DFT results

formula & space group & system & measured & method & remark & result \\
\hline
Pd$_{6}$GeSi$_{2}$ & #174 & under 6 GPa & - & PBE & - & cell volume per atom 14.4 Å^3/atom \\
Sc6C5N & C2/m & - & - & PET-OMat-S (machine-learned potential) & - & E$_{f}$ -0.48 eV atom⁻¹ \\
AlInSc$_{3}$N$_{5}$ & #160 & - & - & PET-OMat-S (machine-learned potential) & - & elastic modulus C$_{44}$ 98.16 GPa; Poisson's ratio from the Hill-averaged bulk and shear moduli 0.255; longitudinal wave speed c$_{L}$ in a polycrystal 8.222 km s⁻¹; S-wave velocity of the polycrystalline material 4.714 km s⁻¹; Debye temperature derived from elastic moduli 696.6 K \\
Mg$_{2}$SSe & #160 & under 3 GPa & - & PBE & - & a-axis length 4.054 Å; cell length c 19.90 Å; ρ 2.807 g/cm^3; average nearest-neighbor distance ⟨d$_{NN}$⟩ 2.455 Å; mean distance d$_{avg}$ of the 4 nearest atoms from the Mg site 2.486 Å \\
Pt$_{2}$YKSb$_{2}$ & #25 & - & - & PET-MAD-S 1.6 (machine-learned potential) & - & cell volume per atom 24.1 Å^3/atom \\
Zn$_{4}$SiGe$_{3}$N$_{8}$ & #1 & [010] axis strained uniaxially by +1.2% & - & r²SCAN & - & calculated smallest valence-to-conduction band gap at the same k-point 2.405 eV \\
nickel(II) oxide & - & isolated sheet & - & LDA & - & work function Φ 5.37 eV \\
SrCaAl2O6 & P4/mmm & +1.5% uniaxial strain along [001] & - & PBEsol & - & calculated E$_{gap}$ 0.00 eV \\
LiNbO3-type magnesium metasilicate & - & [1$\bar{1}$00] axis strained uniaxially by -0.8% & unstrained MgSiO3 (R-3): highest zone-centre phonon = 802 cm⁻¹ (powder, 293 K, Raman spectroscopy) & MACE-MPA-0 (machine-learned potential) & without LO-TO splitting & top zone-centre optical mode 827 cm⁻¹ \\
CoBe$_{3}$O$_{4}$ & #121 & - & - & r²SCAN+rVV10 & - & bulk modulus K 204 GPa \\
δ′-NbN & P63/mmc & +3% uniaxial strain along [0001] & - & PBEsol & - & mean lateral strain ε$_{lat}$ -0.599 % \\
ZrHf$_{3}$S$_{6}$Se$_{2}$ & #8 & - & - & PBE+D3(BJ) & - & calculated E$_{gap}$ 0.40 eV \\
InGaSeTe & P-6m2 & - & - & LDA & doubtful: the gap is so narrow that the bands may be inverted & electron band mass 0.05 m_0 \\
SiSn & F-43m & - & - & GFN1-xTB (tight binding) & - & bulk modulus K 64 GPa \\
PtVHfSe$_{6}$ & #156 & - & - & r²SCAN & doubtful: it includes the strain energy of another functional's geometry & E$_{f}$ -0.91 eV atom⁻¹ \\
CaMgO$_{2}$ & #166 & (11$\bar{2}$0) plane strained biaxially by +2% & - & PBEsol & - & cell volume per atom 11.8 Å^3/atom \\
NbTa$_{3}$S$_{8}$ & #25 & (010) plane strained biaxially by +1% & - & PBE+D3(BJ) & - & cell volume per atom 18.6 Å^3/atom \\
SnHgSeTe & Pmm2 & +3% uniaxial strain along [010] & - & rSCAN & - & cell volume per atom 29.5 Å^3/atom \\
bronze-phase titanium dioxide & - & (010) plane strained biaxially by -1.2% & unstrained TiO2 (P42/mnm): volume = 10.41 Å³/atom (diffraction) & PBEsol & - & cell volume per atom 11.7 Å^3/atom \\
InAg$_{6}$Si & #123 & (001) plane strained biaxially by +1% & - & r²SCAN & - & cell volume per atom 17.6 Å^3/atom \\
Pb$_{3}$Cd$_{5}$Te$_{8}$ & #8 & - & - & HSE06@PBE & - & calculated smallest valence-to-conduction band gap at the same k-point 1.681 eV \\
octalithium plumbate & #148 & (11$\bar{2}$0) plane strained biaxially by -3% & unstrained Li8PbO6 (R-3): volume = 9.24 Å³/atom (diffraction) & PBEsol & - & cell volume per atom 8.9 Å^3/atom \\
Fe$_{2}$SeTe & #164 & - & - & PET-OMat-S (machine-learned potential) & - & E$_{f}$ 0.03 eV atom⁻¹ \\
Ni$_{2}$Pt$_{3}$MnCr$_{2}$ & #65 & - & - & PET-OMat-S (machine-learned potential) & not the ground state & softest optical mode frequency at q = 0 (negative if unstable) 94.43 cm⁻¹ \\
tantalum disulfide & - & isolated sheet, biaxially strained in plane by +2.4% & - & PET-OMAD-S (machine-learned potential) & - & E(ε) − E(0) 14.89 meV atom⁻¹; mean normal membrane stress (tension positive) 3.031 N/m \\
Cs2ZrI6 & Fm-3m & -0.8% biaxial strain in the (001) plane & - & PBEsol & - & softest optical mode frequency at q = 0 (negative if unstable) 10.47 cm⁻¹; mean electronic dielectric constant ε$_{∞}$ 4.860; directionally averaged long-wavelength refractive index 2.204 \\
PbSiGe$_{2}$ & #160 & - & - & PET-OMAD-S (machine-learned potential) & - & softest optical mode frequency at q = 0 (negative if unstable) 29.18 cm⁻¹ \\
rock-salt zinc oxide & - & (001) plane strained biaxially by +0.5% & unstrained ZnO (P63mc): volume = 11.90 Å³/atom (298 K, diffraction) & rigid-ion Morse (force field) & - & cell volume per atom 9.1 Å^3/atom \\
Zr$_{4}$ZnMgO$_{10}$ & #38 & - & - & rigid-ion Morse (force field) & without LO-TO splitting & top zone-centre optical mode 901 cm⁻¹ \\
iron platinum & #221 & - & FePt (CuAuI type, P4/mmm): ordered moment = 2.8 μB (for Fe, 300 K, atomically ordered) & vdW-DF-cx & not the ground state & N(E) within ~0.2 eV of E$_{F}$ 1.405 states/eV per atom; average Fermi velocity 3.048 10⁵ m/s; near-E$_{F}$ spin polarization -82.64 %; maximum local spin moment 3.029 μ_B \\
MoWS$_{4}$ & #160 & [1$\bar{1}$00] axis strained uniaxially by -1.5% & - & PBE+D3(BJ) & - & mean lateral strain ε$_{lat}$ 0.324 % \\
tetragonal silver indium sulfide & - & (110) plane strained biaxially by -2% & - & PBEsol & - & softest optical mode frequency at q = 0 (negative if unstable) 28.16 cm⁻¹ \\